[PBEsol] Cu4FeSi2S7 (space group No. 5) (remark: not the ground state): net moment = 0.3 μB/atom
[HSE06] Sr2Pb3O8 (space group No. 12): energy of formation = -1.6 eV/atom
[r2SCAN] Cs2AuBi (space group Cmcm), +3% biaxial strain in the (001) plane: volume = 46 Å³/atom
[PBEsol] ScNbO4 (space group Cmmm), +1.6% uniaxial strain along [100], other dimensions held: mean electron mass = 0.80 m_e
[PBEsol] AmOBr, sheet, +2.25% biaxial strain in its plane: lowest optical phonon at the zone centre (negative if imaginary) = 61.75 cm⁻¹
[CHGNet 0.3.0 (machine-learned potential)] KLaS2 (space group R-3m): volume = 29 Å³/atom; vs experiment: volume 28.79 Å³/atom (300 K, diffraction)
[LDA] RhNiAl2 (space group Pmma) (remark: doubtful: it includes the strain energy of another functional's geometry): energy of formation = -0.9 eV/atom
[r2SCAN+rVV10] Co2Ga2S5 (space group No. 194): theoretical band gap = 0.0 eV
[RS-DDH] LaYbH2O4 (space group No. 6), -2.4% (100) biaxial strain: onset of strong absorption (10 per μm) = 7.198 eV, reflectance at 589 nm = 8.509 %, refractive index at 589 nm = 1.824, extinction coefficient at 589 nm = 0.000, refractive index at 193 nm = 2.120, extinction coefficient at 193 nm = 0.004
[r2SCAN] Cu2ZnGeSTe3 (space group Cm), +2.4% biaxial strain in the (001) plane: theoretical band gap = 0.0 eV
[rev-vdW-DF2] InSbSe (space group No. 8): volume = 34 Å³/atom
[HSE06+D3(BJ)] TaW3S5Te3 (space group No. 156) (remark: doubtful: it includes the strain energy of another functional's geometry): energy of formation = -0.7 eV/atom